crystal  space group  system  functional  remark  result  expt.
NbSi2  -  (0001)-oriented film, ca. 13 Å thick, outermost niobium exchanged for tantalum  vdW-DF2  -  density of states within about 0.2 eV of the Fermi level 0.684 states/eV per atom  -
AgCu  P4/nmm  (001) surface, 21.5 Å thick  GGA-PBEsol  -  work function 4.56 eV  -
ThZn4  I4/mmm  at a (001) biaxial strain of -1.5%  AM05  -  density of states within about 0.4 eV of the Fermi level 0.600 states/eV per atom  -
hcp Ir  P63/mmc  -  GGA-PBEsol  -  density of states within about 0.2 eV of the Fermi level 1.151 states/eV per atom  -
wurtzite GaN  -  (10-10) surface, 11.2 Å thick  revPBE  -  electron affinity 3.82 eV  electron affinity 4.06 eV ((10-10) face, scanning tunnelling spectroscopy in vacuum)
NaAlSi  P4/nmm  (100) surface, 4.1 Å thick  AM05  doubtful: it includes the strain energy of another functional's geometry  surface energy 0.75 J/m²  -
ordered In0.5Al0.25Ga0.25P0.75As0.25  Cm  -  GW (G₀W₀@PBE)  -  computed band gap 1.55 eV  -
SbP  -  two-dimensional crystal, biaxially strained in-plane by +4.5%  GGA-PBE  -  lattice constant a 3.877 Å; lattice constant b 5.531 Å; height between the outermost atoms 2.386 Å  -
ordered Sn0.2Si0.8C  P3m1  neutral silicon vacancy (site 1 of 4), 30-atom simulation cell, with respect to the elemental phases  GGA-PBEsol  -  formation energy 7.68 eV  -
Zr2CSn MAX phase  P63/mmc  Sc substituting for Zr, 6.25% Sc  r²SCAN  -  density of states within about 0.4 eV of the Fermi level 0.362 states/eV per atom  -
ScGaAlN3  Imm2  (010) surface, 6.6 Å thick  GGA-PBE  -  ionization potential 4.49 eV  -
HfVN2  P-6m2  -  PET-OMat-S (machine-learned potential)  -  volume 12.2 Å³ per atom  -
ordered W0.5Mo0.5S2  Pmmn  -  B3LYP  -  computed widest gap near the Fermi level 1.950 eV; computed gap between filled and empty levels 1.950 eV  W0.5Mo0.5S2 (alloy, P63/mmc): band gap 1.4 eV (photoluminescence at ambient conditions)
ordered Hf0.25Zr0.75O2  Pmm2  substitutional titanium on the zirconium site (site 2 of 2), 1 of 6 replaced  optB88-vdW  -  computed widest gap near the Fermi level 3.291 eV; computed gap between filled and empty levels 3.291 eV  -
CoNiGeSi  P21  -  SevenNet-l3i5 (machine-learned potential)  without LO-TO splitting  highest zone-center phonon frequency 377 cm⁻¹  -
In2AlSb2As  P3m1  (11-20) surface, 8.9 Å film  HSEsol  -  ionization potential 5.29 eV  -
PbMgSeTe  R3m  substitutional gold on the magnesium site, 25% Au-doped  GGA-PBEsol  -  computed gap between filled and empty levels 0.000 eV  -
ordered In0.5Ga0.5As0.5Sb0.5  R3m  substitutional tellurium on the arsenic site (next to 1 Ga and 3 In), 25% Te-doped  GGA-PBE  -  lattice constant a 4.437 Å; lattice constant c 44.24 Å; mean distance from the doped site to its 4 nearest neighbours 2.913 Å; change in volume per atom 4.915 %  -
ordered WS0.5Se0.5Te  P3m1  substitutional bismuth on the selenium site, 1 of 4 replaced  r²SCAN  -  computed widest gap near the Fermi level 0.411 eV; computed gap between filled and empty levels 0.000 eV  -
rutile GeO2  P42/mnm  (001) surface, 4.4 Å thick  MS2  doubtful: it includes the strain energy of another functional's geometry  surface energy 2.52 J/m²  -
tetradymite-type Sb2SeTe2  R-3m  sheet, 3 layers  HSE06  -  computed band gap 0.43 eV  bulk Sb2SeTe2 (R-3m): band gap 0.34 eV (296 K, optical transmission)
AgCuS2  P21/c  (010) surface, 4.7 Å thick  PBEsol+D3(BJ)  -  density of states within about 0.2 eV of the Fermi level 0.987 states/eV per atom  -
ordered PbS0.6Se0.4  R-3m  (11-20) surface, 4.2 Å thick  GGA-PBE  -  ionization potential 4.81 eV  -
In3Te4  R-3m  -  rVV10  -  density of states within about 0.4 eV of the Fermi level 0.331 states/eV per atom  -